Computed values

1. KGeP (space group No. 186): r²SCAN+rVV10 mean atomic volume 24.8 Å³/atom
2. Ca$_{4}$PdN$_{3}$ (space group No. 38): r²SCAN+rVV10 mean atomic volume 19.4 Å³/atom
3. CsZr$_{3}$RuSb$_{3}$ (space group No. 176): r²SCAN+rVV10 mean atomic volume 32.0 Å³/atom
4. ZnSb$_{2}$ (space group No. 138): r²SCAN+rVV10 mean atomic volume 31.2 Å³/atom
5. Sr$_{8}$Al$_{12}$O$_{21}$Te$_{2}$ (space group No. 1): r²SCAN mean atomic volume 18.8 Å³/atom
6. NaMg2Se2Cl (space group Cmc21): r²SCAN mean atomic volume 26.6 Å³/atom
7. CaPdN (space group No. 123): r²SCAN+rVV10 mean atomic volume 16.1 Å³/atom
8. LiAlTe2 (space group I-42d): r²SCAN mean atomic volume 30.2 Å³/atom
9. BaPdGe (space group No. 198): r²SCAN+rVV10 mean atomic volume 25.9 Å³/atom
10. Pb2TiO4 (space group Imm2): vdW-DF-cx mean atomic volume 15.4 Å³/atom
11. ThRuTe (space group No. 216): r²SCAN mean atomic volume 24.9 Å³/atom
12. Lu2O3 (space group Pbcn): r²SCAN mean atomic volume 13.2 Å³/atom; vs observed: Lu2O3 (I213): volume 14.02 Å³/atom (diffraction)
13. Ca3Zr2TiO9 (space group P21/c): r²SCAN mean atomic volume 12.3 Å³/atom
14. Cs$_{2}$(N$_{3}$)Cl (space group No. 123): r²SCAN mean atomic volume 27.1 Å³/atom
15. SrPb$_{2}$O$_{3}$ (space group No. 198): r²SCAN mean atomic volume 21.8 Å³/atom
16. LaSnI$_{5}$ (space group No. 63): r²SCAN+rVV10 mean atomic volume 43.7 Å³/atom
17. gamma-MnO2 (space group C2/m): HSE mean atomic volume 9.6 Å³/atom; vs observed: volume 9.73 Å³/atom (diffraction)
18. NaPbSbS$_{3}$ (space group No. 8): r²SCAN+rVV10 mean atomic volume 24.1 Å³/atom
19. Li$_{5}$Pt$_{3}$Sb$_{3}$ (space group No. 156): r²SCAN mean atomic volume 18.2 Å³/atom
20. LiGeBS$_{4}$ (space group No. 82): r²SCAN+rVV10 mean atomic volume 18.2 Å³/atom
21. ZnNH (zinc imide) (space group No. 129): rev-vdW-DF2 mean atomic volume 10.4 Å³/atom
22. GeClF (space group No. 14): r²SCAN+rVV10 mean atomic volume 21.0 Å³/atom
23. MgNb2O6 (space group Pbcn): r²SCAN+rVV10 mean atomic volume 11.2 Å³/atom; vs observed: volume 11.31 Å³/atom (diffraction)
24. CsHg2I5 (space group I4/mcm): r²SCAN+rVV10 mean atomic volume 45.4 Å³/atom
25. IO$_{2}$F (iodine dioxide fluoride) (space group No. 19): r²SCAN+D4 mean atomic volume 14.5 Å³/atom
26. ZrHSe (space group No. 166): r²SCAN mean atomic volume 17.5 Å³/atom
27. polar orthorhombic zirconium(IV) oxide: r²SCAN+rVV10 mean atomic volume 11.3 Å³/atom; vs observed: volume 11.28 Å³/atom (diffraction)
28. RbCa$_{2}$Sb$_{3}$O$_{10}$ (space group No. 123): HSE mean atomic volume 14.2 Å³/atom
29. ScZrSi$_{3}$ (space group No. 59): r²SCAN mean atomic volume 17.3 Å³/atom
30. Ba$_{2}$SrTaO$_{5}$(OH) (space group No. 1): r²SCAN mean atomic volume 15.2 Å³/atom
31. Ti4InC2S (space group P-6m2): r²SCAN mean atomic volume 13.8 Å³/atom
32. CaY$_{3}$Si$_{4}$C$_{2}$ (space group No. 10): r²SCAN mean atomic volume 19.2 Å³/atom